Computed values

PbZr3O4F6 in Fm-3m, no. 225, pressure: 12 GPa
functional: PET-MAD-S 1.6 (machine-learned potential)
average volume per atom: 11 Å3/atom

Ti3GeO8 in Cmmm, no. 65, biaxial ε_∥ = -2.4%, (010) plane
functional: MACE-MPA-0 (machine-learned potential)
average volume per atom: 10 Å3/atom

YSc2GaN4 in C2/m, -2.4% uniaxial strain along [001]
functional: MACE-MPA-0 (machine-learned potential)
average volume per atom: 12 Å3/atom

SrTiNi2Bi2 in R3m, no. 160, biaxial ε_∥ = -1.6%, (0001) plane
functional: MACE-MPA-0 (machine-learned potential)
average volume per atom: 23 Å3/atom

In3GaTe4 in I-42m, no. 121
functional: r²SCAN
average volume per atom: 32 Å3/atom

Li2PbNb2O7 in I4/mmm
functional: MACE-MPA-0 (machine-learned potential)
average volume per atom: 12 Å3/atom

Sn4S4Se3Te in P3m1, no. 156
functional: PBE+D3(BJ)
average volume per atom: 25 Å3/atom

NiAg2Al3 in P4/mmm, no. 123, biaxial ε_∥ = -1.5%, (001) plane
functional: PBE
average volume per atom: 15 Å3/atom

CdZnS2 in R3m, no. 160, biaxial ε_∥ = -0.5%, (10-10) plane
functional: PBEsol
average volume per atom: 22 Å3/atom

Sc3Al2BN6 in P3m1, no. 156
functional: PBE
average volume per atom: 12 Å3/atom

WC-type tantalum monocarbide in P-6m2, no. 187
functional: PET-MAD-S 1.6 (machine-learned potential)
average volume per atom: 12 Å3/atom
expt.: TaC (Fm-3m): volume = 11.04 Å³/atom (diffraction)

SnZnO2 in P4/nmm, no. 129
functional: rev-vdW-DF2
average volume per atom: 17 Å3/atom

ScV3As5 in P-62m, no. 189
functional: MACE-MPA-0 (machine-learned potential)
average volume per atom: 25 Å3/atom

MoIrCoNi in Pmmm
functional: MACE-MPA-0 (machine-learned potential)
average volume per atom: 13 Å3/atom

CSi2 in I-4m2, no. 119
functional: MACE-MPA-0 (machine-learned potential)
average volume per atom: 13 Å3/atom

CdGa2Pb2 in Cmmm
functional: r2SCAN+D3(BJ)
average volume per atom: 25 Å3/atom

L10 NiFe in P4/mmm, no. 123
functional: CHGNet 0.3.0 (machine-learned potential)
average volume per atom: 11 Å3/atom
expt.: volume = 11.49 Å³/atom (diffraction)

Hf2TiGeSi4 in Pm
functional: PET-OMat-S (machine-learned potential)
average volume per atom: 17 Å3/atom

MgCdZn2O4 in P3m1, no. 156, biaxial ε_∥ = +1.5%, (0001) plane
functional: r²SCAN
average volume per atom: 13 Å3/atom

Co2Ni3Si10 in R-3m, +1.6% biaxial strain in the (0001) plane
functional: PBEsol
average volume per atom: 13 Å3/atom

bismuth scandate (BiScO3) in Pm-3m, no. 221
functional: MACE-MPA-0 (machine-learned potential)
average volume per atom: 14 Å3/atom
expt.: BiScO3 (C2): volume = 13.73 Å³/atom (diffraction)

TiHf in Pmm2, no. 25, -1% [100] uniaxial strain
functional: PBEsol
average volume per atom: 19 Å3/atom

InAlO3 in Pm-3m, no. 221
functional: PBEsol
average volume per atom: 10 Å3/atom

KHV2O6 in R3
functional: PBEsol
average volume per atom: 12 Å3/atom

CsRbGeBr3I3 in C2, no. 5
functional: PBEsol
average volume per atom: 37 Å3/atom

RuRhCo2 in P3m1
functional: LDA
average volume per atom: 12 Å3/atom

rhombohedral Bi2Se3 in R-3m
functional: GFN1-xTB (tight binding)
average volume per atom: 26 Å3/atom
expt.: volume = 28.38 Å³/atom (diffraction)

NbSSe in R3m, no. 160
functional: LDA
average volume per atom: 20 Å3/atom

Pb5Se2Te3 in C2/m, +0.5% biaxial strain in the (001) plane
functional: PBEsol
average volume per atom: 32 Å3/atom

WMo7N8 in Cm, +3% biaxial strain in the (010) plane
functional: PBE
average volume per atom: 11 Å3/atom

Hf2TiNiSi8 in Pm, no. 6, biaxial ε_∥ = +1.5%, (001) plane
functional: PET-OMat-S (machine-learned potential)
average volume per atom: 16 Å3/atom

ZnAl in Pm-3m, no. 221
functional: PBE
average volume per atom: 16 Å3/atom